Computed values

compound & space group & system & lab value & theory & remark & result \\
\hline
GeSnO4 & Cmmm & - & - & MACE-MPA-0 (machine-learned potential) & - & cell volume per atom 11.1 A^3/atom \\
yttrium aluminum gallium nitride (YAl3Ga2N6) & P3m1 & - & - & GW (G₀W₀@PBEsol) & - & theoretical minimum vertical band gap 2.097 eV \\
CdI2-type rhodium ditelluride & - & - & - & rVV10 & - & DOS at E_F 0.624 states/eV per atom; average band velocity magnitude at E_F 5.611 10⁵ m/s \\
rhenium cobalt silicide (Re2CoSi) & F-43m & on the lattice of Mn2CoSi & - & DFT (r2SCAN) & - & density of states N(E) averaged over approximately E_F ± 0.2 eV 0.358 states/eV per atom; average band velocity magnitude at E_F 4.780 10⁵ m/s; spin polarisation of the electronic states near the Fermi level -4.79 %; largest local spin magnetic moment μ_spin 1.486 Bohr magnetons \\
palladium platinum telluride (PdPtTe2) & Pmmm & +3% uniaxial strain along [001] & - & DFT (PBEsol) & - & avg. transverse strain ε_T -1.896 % \\
Sn3Si3N8 & R3 & - & - & PET-OMAD-S (machine-learned potential) & - & Hill shear modulus 70.15 GPa; Hill-averaged Young's modulus 185.4 GPa; elastic stiffness constant C11 256.5 GPa; elastic stiffness constant C12 101.7 GPa; elastic stiffness constant C13 124.2 GPa; elastic stiffness constant C33 381.8 GPa \\
indium gallium aluminum nitride (InGaAlN3) & Cm & -1.5% biaxial strain in the (001) plane & - & DFT (PBEsol) & - & longest Ga bond length in the first coordination shell 1.980 Å; perpendicular strain ε_⊥ along the (001) normal 1.198 % \\
Sn2GeSiO8 & I-4 & - & - & rigid-ion Morse (force field) & - & elastic stiffness constant C11 297.7 GPa; elastic stiffness constant C12 320.2 GPa; elastic stiffness constant C13 83.35 GPa; elastic stiffness constant C33 161.4 GPa; elastic stiffness constant C44 30.89 GPa \\
lithium metaniobate (LiNbO3) & C2/m & - & LiNbO3 (R3c): volume 10.62 Å³/atom (293 K, diffraction) & r²SCAN+rVV10 & - & cell volume per atom 11.8 A^3/atom \\
Co-Pt-Ni compound CoPt2Ni & Cmmm & -1% biaxial strain in the (010) plane & - & DFT (PBE) & - & cell volume per atom 13.4 A^3/atom \\
B1 hafnium(IV) carbide & - & +3% biaxial strain in the (110) plane, other dimensions held & - & DFT (PBE) & without LO-TO splitting & maximum zone-center phonon frequency (no LO-TO splitting) 400 cm^-1 \\
magnesium cadmium zinc oxide (MgCdZnO3) & P3m1 & +1.5% uniaxial strain along [0001] & - & DFT (PBE) & - & avg. transverse strain ε_T -0.450 % \\
cubic LaAlO3 & Pm-3m & - & - & PBEsol+D3 & doubtful: it includes the strain energy of another functional's geometry & ΔE relative to R-3c 0.17 meV/atom \\
indium aluminum phosphide (InAl4P5) & R3m & -2% uniaxial strain along [0001] & - & SCAN & - & electron effective mass 0.35 m0 \\
zirconium nitride fluoride (ZrNF) & F-43m & - & - & HSE06@PBE & - & theoretical band gap 4.93 eV \\
TaSiCSn & Pmm2 & -1% uniaxial strain along [001] & - & DFT (PBE) & - & density of states N(E) averaged over approximately E_F ± 0.2 eV 0.639 states/eV per atom \\
TaNb5P6 & Cm & - & - & DFT (r2SCAN) & - & formation energy from the elements -1.09 eV atom⁻¹ \\
vanadium rhenium sulfide (VReS4) & P-3m1 & +0.5% biaxial strain in the (0001) plane & - & PBE+D3(BJ) & - & unit-cell parameter a 3.149 Å; c-axis lattice parameter 23.05 Å; crystallographic density D_x 6.128 g/cc; mean distance to the closest neighbouring atom 2.365 Å; distance from rhenium to the closest atom in its first coordination shell 2.385 Å; longest Re bond length in the first coordination shell 2.409 Å \\
barium zirconium titanium oxide (Ba2ZrTiO6) & P4/mmm & +0.75% biaxial strain in the (001) plane & - & DFT (PBE) & - & E_strain 1.455 meV/atom; average in-plane normal stress (+ tensile, − compressive) 2.349 GPa \\
Ag-Au compound Ag3Au & Pm-3m & on the lattice of Ag3In & - & DFT (r2SCAN) & doubtful & average band velocity magnitude at E_F 10.55 10⁵ m/s \\
Al5BN6 & R3 & - & - & HSE06@PBE & - & theoretical minimum vertical band gap 5.780 eV \\
Sn2AsBr & Pmn21 & +2% biaxial strain in the (010) plane, other dimensions held & - & DFT (LDA) & - & hole conductivity effective mass (directional harmonic mean) 0.380 m0 \\
GeSiN2O & Cm & - & - & DFT (PBEsol) & - & cell volume per atom 12.9 A^3/atom \\
lutetium indium tantalum oxide (LuInTa2O8) & P2 & +3% biaxial strain in the (001) plane & - & DFT (r2SCAN) & - & electron effective mass 2.02 m0 \\
magnesium indium aluminum oxide (MgInAlO4) & R3m & -2.4% uniaxial strain along [0001] & - & DFT (PBEsol) & - & cell volume per atom 11.1 A^3/atom \\
Hf2NS & Pmm2 & - & - & MACE-MPA-0 (machine-learned potential) & - & Hill shear modulus 86.44 GPa; Hill-averaged Young's modulus 224.3 GPa; ν (Hill average) 0.297; polycrystalline longitudinal sound velocity 5.139 km/s; transverse wave speed c_T in a polycrystalline solid 2.761 km/s; Debye temperature from elastic constants 374.2 K \\
alpha-titanium & - & -1.6% biaxial strain in the (10-10) plane & unstrained Ti (P63/mmc): volume 17.66 Å³/atom (diffraction) & MEAM (force field) & - & cell volume per atom 17.3 A^3/atom \\
indium gallium aluminum nitride (In4GaAlN6) & P3m1 & - & - & DFT (LDA) & - & electron effective mass 0.06 m0 \\
CuSbF4 & Cmmm & at 8 GPa & - & DFT (PBEsol) & - & cell volume per atom 13.4 A^3/atom \\
barium magnesium nickel fluoride (Ba4Mg3NiF16) & Cm & - & - & PBE+U & - & unit-cell parameter a 18.92 Å; b lattice parameter 4.151 Å; c-axis lattice parameter 11.80 Å; lattice angle β of the conventional cell 128.3 degrees \\
lithium calcium aluminium fluoride (LiCaAlF6) & P-31c & -1% biaxial strain in the (0001) plane & - & DFT (PBE) & doubtful & hole conductivity effective mass (directional harmonic mean) 8.751 m0 \\
SnSiGe2 & I-42d & -1% biaxial strain in the (001) plane & - & GFN1-xTB (tight binding) & - & minimum optical phonon frequency ω_min at the Γ point (imaginary modes negative) 38.57 cm^-1 \\